DFT results

We ran MACE-MPA-0 (machine-learned potential) on Ba3WN3 in Cmcm and found that its incompressibility is 45 GPa. We ran PET-MAD-S 1.6 (machine-learned potential) on Ga3AlPBi3 in Pmm2 and found that its incompressibility is 49 GPa. We ran DFT (LDA) on Mg3PtAu2 in P4/mmm and found that its incompressibility is 117 GPa. When In2Cu3 in R-3m is calculated with PET-OMat-S (machine-learned potential), the incompressibility is 73 GPa. We ran SevenNet-0 (machine-learned potential) on MoAu3 in I4/mmm and found that its incompressibility is 168 GPa. When YS (Fm-3m) is measured, the bulk modulus is 93 GPa (powder, high-pressure energy-dispersive XRD). We ran DFT-PBEsol on rock salt yttrium monosulfide and found that its incompressibility is 104 GPa. We ran DFT-HSE06 on Sc2AgGa2 in P4/mbm and found that its incompressibility is 86 GPa. We ran DFT-PBEsol on La3Rh2CdGa2 in Amm2 and found that its incompressibility is 72 GPa. When In3AlNAs3 in P3m1 is calculated with DFT-PBEsol, the incompressibility is 68 GPa. We ran DFT-r2SCAN on MgBi2O6 in P-42_1m and found that its incompressibility is 131 GPa. We ran MACE-MPA-0 (machine-learned potential) on ZrRuIr2 in P4/mmm and found that its incompressibility is 248 GPa. When MgZrIn in P4/nmm is calculated with PET-MAD-S 1.6 (machine-learned potential), the incompressibility is 54 GPa. We ran MACE-MPA-0 (machine-learned potential) on HgGeO3 in R-3c and found that its incompressibility is 167 GPa. When GeTe3 in P4/mmm is calculated with MACE-MPA-0 (machine-learned potential), the incompressibility is 45 GPa. We ran DFT-r2SCAN on Sr2NiPd in P6_3/mmc and found that its incompressibility is 27 GPa. We ran SevenNet-l3i5 (machine-learned potential) on PdPb3P4 in I-42m and found that its incompressibility is 80 GPa. We ran DFT-PBEsol on GdPt3Ge in P4mm (using the ScPt3Ge cell parameters) and found that its incompressibility is 151 GPa. We ran AM05 on Sr2CN2H2 in P-3m1 and found that its incompressibility is 48 GPa. When L12-ordered Cu3Ag is calculated with DFT-PBEsol, the incompressibility is 151 GPa. When Co3Cu in Pmmn is calculated with EAM (force field), the incompressibility is 172 GPa. We ran PET-OMat-S (machine-learned potential) on CoAg2CuSn4 in P3m1 and found that its incompressibility is 70 GPa. We ran SevenNet-l3i5 (machine-learned potential) on KYIn2I6 in R3 and found that its incompressibility is 5 GPa. When TiIrCoAl in F-43m is calculated with DFT-PBEsol, the incompressibility is 219 GPa. When KSnH in P2_1/m is calculated with PET-OMat-S (machine-learned potential), the incompressibility is 13 GPa.